At the r²SCAN level, Zn₄FeHf (F4̄3m, No. 216) shows a V/N of 13.9 A^3/atom.
According to MACE-MPA-0 (machine-learned potential), Rh4CuAl3 (Pmmm) has a V/N of 13.4 A^3/atom.
At the r²SCAN level, ordered Zn₀.₅Cd₀.₅Se (R3m, No. 160) (superlattice period 1 + 1) shows a V/N of 25.6 A^3/atom.
At the GGA-PBEsol level, NiIr₃La₂As₂P₂ (P4̄m2, No. 115) (superlattice period 1 + 1) shows a V/N of 17.3 A^3/atom.
At the r²SCAN level, AlSiSb (P3m1) shows a V/N of 26.3 A^3/atom.
At the GGA-PBEsol level, RuPSe (P2₁/c, No. 14) shows a V/N of 16.1 A^3/atom.
At the GGA-PBEsol level, SnSi₂Ge₂C (Pm, No. 6) (superlattice period 1 + 1) shows a V/N of 19.0 A^3/atom.
According to GGA-PBEsol, Zr₂Mg (R3̄m, No. 166) has a V/N of 22.6 A^3/atom.
At the r²SCAN level, Cu₂Sc₃ (P3̄m1, No. 164) shows a V/N of 19.5 A^3/atom.
According to GGA-PBEsol, MoTaC₂ (P6̄m2, No. 187) (superlattice period 1 + 1) has a V/N of 10.7 A^3/atom.
According to r²SCAN, Ir₃Co₃Sc₂B₄ (P6/mmm, No. 191) (superlattice period 1 + 1) (remark: doubtful) has a V/N of 11.7 A^3/atom.
According to r²SCAN, GaPd₂CaSr (P2, No. 3) (superlattice period 2 + 2) has a V/N of 23.0 A^3/atom.
At the GGA-PBEsol level, Mg₂AuAgY₄ (P4/mmm, No. 123) (superlattice period 1 + 1) shows a V/N of 24.2 A^3/atom.
When Ti (P63/mmc) is measured, the volume is 17.66 Å³/atom (diffraction). According to GGA-PBEsol, α-Ti has a V/N of 16.6 A^3/atom.
According to GGA-PBEsol, TaMoIr4Co2 (Pm) (1 + 1 superlattice) has a V/N of 13.6 A^3/atom.
According to SevenNet-l3i5 (machine-learned potential), Al₂Lu₆CO (P4/mmm, No. 123) (superlattice period 1 + 1) has a V/N of 20.6 A^3/atom.
According to PET-OMAD-S (machine-learned potential), AgYMgLi (I4̄m2, No. 119) (superlattice period 3 + 3) has a V/N of 21.1 A^3/atom.
At the EAM (force field) level, L11 CuPt shows a V/N of 12.8 A^3/atom.
According to r²SCAN, CrW₄ (R3̄m, No. 166) has a V/N of 15.1 A^3/atom.
According to GGA-PBEsol, BaCuSi2 (Cmcm) has a V/N of 20.5 A^3/atom.
According to GGA-PBEsol, PtNiCo₂Hf₄ (P1̄, No. 2) (superlattice period 2 + 2) has a V/N of 16.1 A^3/atom.
At the r²SCAN level, Cu₂SnIn (P6̄m2, No. 187) (superlattice period 3 + 3) shows a V/N of 18.5 A^3/atom.
At the r²SCAN level, Pd₈PtBa₃ (R3̄m, No. 166) shows a V/N of 20.4 A^3/atom.
At the MACE-MPA-0 (machine-learned potential) level, Pb₂H₂O₂ClBr (P3m1, No. 156) shows a V/N of 20.4 A^3/atom.